* RbPN2 (space group Fd-3m): DFT-PBEsol lattice constant a 7.492 Å, density 4.562 g/cm³, mean distance to the nearest neighbour 1.993 Å
* Ca₂GeHg (space group Fm3̄m): DFT-r2SCAN lowest optical phonon at the zone centre (negative if imaginary) 67.46 cm⁻¹
* Po₃Se₈Te (space group C2): r²SCAN+D3(BJ) energy of formation -0.05 eV per atom
* pyrochlore Sc2Si2O7 (space group Fd-3m), at 4 GPa: DFT-HSE06 calculated smallest direct gap 5.839 eV
* AlBHfTi₂ (space group P4/mmm), fixed HfTi₂InB cell: DFT-r2SCAN density of states within about 0.2 eV of the Fermi level 0.561 states/eV per atom
* Cu₂MgSrZn₂ (space group P3̄m1), fixed SrMgAu₂Zn₂ cell: DFT-PBEsol (remark: without LO-TO splitting) top optical phonon 220 cm⁻¹
* FrHPd (space group Cmcm): DFT-HSE06 volume 28.4 Å³ per atom
* HfO₃Sn (space group R3c), fixed ZnHfO₃ cell: DFT-r2SCAN mean distance to the nearest neighbour 2.012 Å, mean distance from the Sn site to its 3 nearest neighbours 2.355 Å
* cubic magnesium peroxide, -4.5% (001) biaxial strain, out-of-plane dimension fixed: HISS calculated smallest direct gap 8.505 eV, energy relative to the unstrained cell 48.47 meV/atom, mean in-plane stress, positive in tension -20.70 GPa [expt.: MgO2 (Pa-3): optical gap 4.41 eV (nanostructure, UV-Vis absorption)]
* CuTa₂W₂ (space group I4/mmm): DFT-HSE06 calculated band gap 0.00 eV
* Pd₂Ta₃ (space group I4/mmm), -2% equibiaxial strain in (001): r²SCAN-L density of states within about 0.2 eV of the Fermi level 0.681 states/eV per atom, mean in-plane stress, positive in tension -4.583 GPa
* Cd₄Co (space group I4/m), +0.75% equibiaxial strain in (001): HSEsol volume 18.1 Å³ per atom